Sn3TeSe2 (space group Pnma) by HSE06 -> computed minimum direct band gap 0.86 eV
CaTmS2 (space group Fd-3m) by r2SCAN -> formation energy -2.32 eV per atom
Co4PtGa5(100) (space group P4/m) by r2SCAN -> WF 4.59 eV
ZrV (space group Pm-3m) by r2SCAN -> magnetic moment per atom 0.00 μB/atom
CsNbWTe4 (space group Pbcm) by HSE06 -> computed band gap Eg 1.25 eV
Ti3GaC2 (space group P63/mmc) by r2SCAN -> λ × mean-squared phonon energy from r2SCAN (SOC correction included, if any) 376 meV², α²F-weighted log-average phonon energy from r2SCAN, including any correction for SOC 25.7 meV
Pb2CdGeTe4 (space group R-3m) by r2SCAN+rVV10 -> calculated density 7.57 g/cc, formation energy ΔEcp relative to the most competing phases 54 meV atom⁻¹, energy of cohesion 3.04 eV per atom
FeCoGe2(110) (space group P2_1) by r2SCAN -> surface energy per unit area 1.19 J m⁻²
Cs2LiBiO3(100) (space group P2_1/m) by r2SCAN -> surface energy per unit area 0.09 J m⁻²
Pb2HfO4 (space group Pbam) by B3LYP -> formation energy -2.25 eV per atom
Na2MgMnF6 (space group Pna2_1) by r2SCAN+U -> bulk modulus B 72 GPa
nickel oxide (space group Fm-3m), temperature: 300 by Boltzmann equation in PET-OMat, on a structure that the potential relaxed and DFT didn't (remark: without scattering by spins) -> κL along b at 300 K (BTE, MLIP) 32.55 W/m-K, lattice thermal conductivity κL in the c direction at 300 K from the phonon BTE with a machine learning interatomic potential 32.55 W/m-K [expt.: thermal conductivity = 30 W/(m K) (300 K)]
BePt4S5 (space group P4_2/m) by HSE06 -> computed minimum direct band gap 2.21 eV
Li3ScTa2Ir3Ga2As (space group Imm2) by HSE06 -> formation energy -0.77 eV per atom
Be10O7N2 (space group R3m) by a fit to the RPA's screening (on r2SCAN's bands) -> inverse screening length μ 1.52 Å⁻¹
KNiF5 (space group P2_1/c) by r2SCAN -> calculated density 3.46 g/cc, formation energy ΔEcp relative to the most competing phases -28 meV atom⁻¹, energy of cohesion 3.58 eV per atom